Cu6MnHfSb6F42 (R-3)
functional: r²SCAN
largest atomic moment: 4.21 μB
magnetisation: 0.00 T
lead of parallel spins over the best other order: -1 meV per magnetic atom

Cu2O10Se3 (10-1) (P1, No. 1)
functional: r²SCAN+U+rVV10
surface energy: 0.19 J/m2

AsNaS2 (C2/c, No. 15)
functional: r²SCAN
volume: 22.6 Å³/atom
measured: AsNaS2 (P21/c): volume = 23.00 Å³/atom (diffraction)

calcium copper antimonide (CaCuSb) (P6_3/mmc, No. 194), (10-13) face
functional: r²SCAN
surface energy: 0.82 J/m2

lanthanum titanium nitride (LaTiN2) (P4/nmm, No. 129), (001) face
functional: r²SCAN
work function: 3.06 eV

Na2HgS2 (Cmce)
functional: r²SCAN
volume: 25.4 Å³/atom

AgO6TeV (P-31c, No. 163)
functional: r²SCAN
volume: 12.6 Å³/atom

NaTi3N4 (R-3m)
functional: r²SCAN
mean surface energy of the equilibrium shape: 1.15 J/m²
flatness of the equilibrium shape: 1.19
elongation of the equilibrium shape: 1
sphericity of the equilibrium shape: 0.84
formation energy of a 5 nm particle: -1.494 eV per atom

C2Hf2SbTa (P6_3/mmc, No. 194)
functional: r²SCAN
net moment: 0.00 μB/atom

FeRh2Zn intermetallic (Fm-3m, No. 225)
functional: r²SCAN
largest atomic moment: 3.38 μB
magnetisation: 0.97 T
size of the spin polarisation at Fermi level: 18 %
lead of parallel spins over the best other order: 203 meV per magnetic atom

HgF2·H2O (P21/c)
functional: r²SCAN+rVV10
density: 7.00 g/cm³
cohesive energy: 3.01 eV/atom

RuAl3Ge2 (Pbcn), (110) surface, slab: large
functional: RPBE
adsorption energy of Cl by RPBE: -1.42 eV
adsorption energy of OH by RPBE: -1.04 eV
adsorption energy of Cl less that of OH by RPBE: -0.38 eV

Pt2SbTe3 (P-3m1)
functional: r²SCAN
density: 9.87 g/cm³
energy above competing phases: 43 meV/atom
cohesive energy: 3.86 eV/atom
states at Fermi level: 0.33 per eV per atom

Mg2IrCu3 (R-3m)
functional: r²SCAN
volume: 14.5 Å³/atom

Mo2Te3Se (P-6m2)
functional: r²SCAN+rVV10
net moment: 0.00 μB/atom

TiAl12 intermetallic (I4/m, No. 87), (321) face
functional: r²SCAN
adsorption energy of whole N2 in r2SCAN: -0.65 eV

lithium platinum silicide (LiPt3Si6) (Immm, No. 71)
functional: r²SCAN
density: 8.37 g/cm³
energy above competing phases: 183 meV/atom
cohesive energy: 5.02 eV/atom
states at Fermi level: 0.37 per eV per atom

lithium zinc sulfide (Li4Zn3S5) (I-4m2, No. 119), substitutional phosphorus impurity at the sulfur site (P_S)
functional: r²SCAN
room-temperature width of the acceptor's emission band: 0.34 eV

Al2CuGa2Ge8Li3N16 (Pm, No. 6)
functional: r²SCAN
density: 5.16 g/cm³
energy above competing phases: 28 meV/atom
cohesive energy: 4.58 eV/atom

Cd6ClHS7Zn (Pm, No. 6)
functional: r²SCAN+rVV10
volume: 23.5 Å³/atom

PdAuBi3 intermetallic (P2_1/m, No. 11), slab: large
functional: r²SCAN
remark: +0.64 eV on another face
adsorption energy of H less that of CO by r2SCAN: 0.95 eV

antifluorite Li2S (110) (Fm-3m, No. 225)
functional: r²SCAN
surface energy: 0.53 J/m2

BaMg9Pt2 (I41/amd), (101) surface
functional: r²SCAN
adsorption energy of whole H2S in r2SCAN: -0.35 eV

Y2AlCr2F15 (R-3c), (10-110) surface
functional: r²SCAN
adsorption energy of CO by the try's functional: -1.11 eV
length of the adsorbed CO's bond: 1.118 Å

Mn9Pt2B8 (Immm)
functional: r²SCAN
density: 8.81 g/cm³
energy above competing phases: 37 meV/atom
cohesive energy: 5.21 eV/atom
states at Fermi level: 0.26 per eV per atom

Sc5Se4Te4 (P-1, No. 2)
functional: r²SCAN
net moment: 0.00 μB/atom

cesium neodymium magnesium telluride (CsNdMgTe3) (Cmcm, No. 63)
functional: vdW-DF-cx
remark: 4f moments left out
net moment: 0.00 μB/atom

copper gallium phosphide (Cu17GaP9) (I-4m2, No. 119)
functional: r²SCAN
volume: 13.7 Å³/atom

CaNb2Ga4 intermetallic (I4/mmm, No. 139)
functional: r²SCAN
volume: 18.2 Å³/atom

zirconium nitride (Zr3N4) (I4_132, No. 214)
functional: r²SCAN
energy of formation: -1.72 eV/atom

RbNd2PTe2 (P-3m1)
functional: HSE
remark: 4f levels left out
calculated band gap: 0.71 eV

LaAcN2 (Pc)
functional: r²SCAN+rVV10
bulk modulus: 108 GPa